DFT results

At the HLE16 level, NiAs-type barium oxide (P6₃/mmc, #194) (-3% biaxial strain in the (10-10) plane, other dimensions held) shows a calculated electronic band gap of 3.76 eV. Experiment gives unstrained BaO (Fm-3m) a band gap of 4.2 eV (single crystal).
At the HSE06 level, CrHf₂Pd (Fm3̄m, #225) shows a calculated electronic band gap of 0.00 eV.
According to PBEsol, Li₂MgY₃S₆ (C2/m, #12) (+1.5% shear strain between [001] and [010]) has a calculated electronic band gap of 0.00 eV.
According to B1WC, Li₂BaGeS₃Se (Cm, #8) has a calculated electronic band gap of 3.00 eV.
According to GLLB-SC, zinc sulphide (ZnS) (P6₃mc, #186) (+2.4% uniaxial strain along [11-20], other dimensions held) has a calculated electronic band gap of 3.47 eV. In experiments on unstrained ZnS (zinc blende, F-43m), the band gap is 3.68 eV (direct, bulk).
At the HSE12+SOC level, La8P4Se2S (C2/m) (-0.8% uniaxial strain along [010]) shows a calculated electronic band gap of 0.00 eV.
According to EV93, VCoSi (Pnma) (+1.8% shear strain between [100] and [010]) has a calculated electronic band gap of 0.00 eV.
At the HSEsol level, Pt₂CuZn (I4/mmm, #139) shows a calculated electronic band gap of 0.00 eV.
According to r2SCAN, wurtzite cadmium telluride (P6₃mc, #186) (+3.6% shear strain between [11-20] and [1-100]) has a calculated electronic band gap of 1.13 eV. In experiments on CdTe (P63mc), the band gap is 1.47 eV (film, UV-Vis absorption).
At the PBEsol level, CaFeNiSi₂ (I4̄m2, #119) (-3% biaxial strain in the (001) plane, other dimensions held) shows a calculated electronic band gap of 0.00 eV.
According to LDA, Cu2MoCl6 (R-3) (+0.75% biaxial strain in the (0001) plane) has a calculated electronic band gap of 0.00 eV.
According to AM05, MgPdO3 (P63/mmc) has a calculated electronic band gap of 1.13 eV.